DFT results

With PET-OMat, by classical dynamics, we obtain for TiAu4 (I4/m) (temperature: 1000) a mean linear thermal expansion from 300 K to 1000 K in dynamics under a universal potential of 19.2 10⁻⁶/K.

With PBEsol, we obtain for alpha-TiAu a magnetic moment of 0.00 μB per atom.

Calculations on the (100) face of Cs2NaGdI6 (Fm-3m) with r2SCAN yield a surface energy of 0.14 J/m².

Calculations on Zr2PdAl2 (P4/mbm) with r2SCAN yield a volume of 18.4 Å³ per atom.

Calculations on interstitial boron in Pt8Al (I4/mmm) with r2SCAN yield a binding energy of one added B atom of 0.13 eV, a volume that one added B atom takes up of 10.1 Å³ and a change of the cell's net moment with one B atom added of 0.00 μB.

Calculations on Ba2MgSeO6 (Fm-3m) with r2SCAN yield a volume of 12.6 Å³ per atom.

Calculations on ordered Hg0.5Cd0.5Te0.5Se0.5 (Cc) with HSE06 yield a theoretical least direct gap of 0.66 eV and a theoretical band gap with spin-orbit coupling of 0.46 eV.

With derived from HSE06, and from the study of doping limits (r2SCAN+rVV10, against HSE06's band edges), we obtain for zincblende GaSb a span between the two doping limits of 1.84 eV.

Calculations on Ag2PdF4 (I4/mmm) with HSE06 yield a theoretical least direct gap of 3.73 eV and a theoretical band gap with spin-orbit coupling of 3.21 eV.

Calculations on TlIn3Se4 (I422) with r2SCAN yield a theoretical band gap of 0.59 eV.

With r2SCAN, we obtain for LaAuO3 (C2/m) a shear modulus of 47 GPa and a Young's modulus of 125 GPa.

Calculations on the (001) face of Y5CuTe4 (I4/m) with RPBE yield an adsorption energy of H by RPBE of -0.71 eV.

With r2SCAN, we obtain for K5BaNbAs4 (Cc) a magnetic moment of 0.00 μB per atom.

With r2SCAN, we obtain for Cu3NbTe2Se2 (Cmm2) a shear modulus of 24 GPa and a Young's modulus of 60 GPa.

Calculations on SeOF2 (Pca21) with HSE06 yield a theoretical least direct gap of 5.50 eV.

Calculations on ZnV2O6 (Pbcn) with r2SCAN+rVV10 yield a volume of 9.9 Å³ per atom. As measured, ZnV2O6 (C2) has a volume of 11.07 Å³/atom (diffraction).